Calculations on Hf(AsO4)Cl (P4/nmm) with HSE06 yield a calculated bandgap of 6.1 eV.
With r²SCAN0, we obtain for Rb2LiAlF6 (P-3m1) a calculated bandgap of 10.9 eV.
Calculations on LiMgP (P63mc) with r²SCANh yield a calculated bandgap of 2.6 eV. Experimentally, LiMgP (F-43m) has an optical gap of 2.43 eV (taken as a direct gap, at an unstated temperature).
Calculations on LuBiO3 (Cmc21) with r²SCANh yield a calculated bandgap of 3.3 eV.
With HSE06, we obtain for MgIn2Se4 (R-3m) a calculated bandgap of 1.3 eV.
Calculations on MgTi2I6 (R-3m) with r²SCAN+rVV10 yield a calculated bandgap of 0.8 eV.
Calculations on RbAcMg2S4 (R-3m) with GW (G0W0 from r²SCAN) yield a calculated bandgap of 4.6 eV.
Calculations on RbPbLuF6 (P-6) with HSE06 yield a calculated bandgap of 6.1 eV.
With r²SCAN+rVV10, we obtain for Cs2CuScBr6 (Fm-3m) a calculated bandgap of 2.0 eV.
Calculations on CsBeF3 (Pnma) with HSE06 yield a calculated bandgap of 8.9 eV.
With DD-RSH-CAM with spin-orbit coupling, we obtain for beta-Ga2Se3 (Cc) a calculated bandgap of 2.5 eV. When it is measured, the band gap is 1.98 eV (β, 300 K, indirect, optical absorption).
Calculations on MgNiSn (P42/mnm) with r2SCAN yield a calculated bandgap of 0.0 eV.
With HSE06, we obtain for KCuC2 (P42/mmc) a calculated bandgap of 3.1 eV.
With r2SCAN, we obtain for HfV2Sn (Fm-3m) a calculated bandgap of 1.3 eV.
Calculations on Li2Ba6Cd2S9 (P3m1) with HSE06 yield a calculated bandgap of 1.6 eV.
With PBE, we obtain for LaMo4P12 (Im-3) a calculated bandgap of 0.0 eV.
Calculations on KBiS2 (R-3m) with DD-r²SCANH with spin-orbit coupling yield a calculated bandgap of 1.8 eV. As measured, it has an optical gap of 1.55 eV (at room temperature, by diffuse reflectance, on a powder).
Calculations on Co2O(PO4) (P4122) with r2SCAN yield a calculated bandgap of 0.4 eV.
Calculations on Li2MoO4 (P-1) with r2SCAN yield a calculated bandgap of 4.6 eV.
With HSE06, we obtain for PdCl2 (Immm) a calculated bandgap of 2.0 eV.
Calculations on NaLiGa2Te4 (Amm2) with HSEsol yield a calculated bandgap of 0.5 eV.
Calculations on LiCuIn2Te4 (I-4) with DD-r²SCANH with spin-orbit coupling yield a calculated bandgap of 1.4 eV.
Calculations on K2TlInTe4 (I-42m) with HSE06 yield a calculated bandgap of 1.1 eV.
With HSE06, we obtain for HgSiH4 (P21/m) a calculated bandgap of 3.3 eV.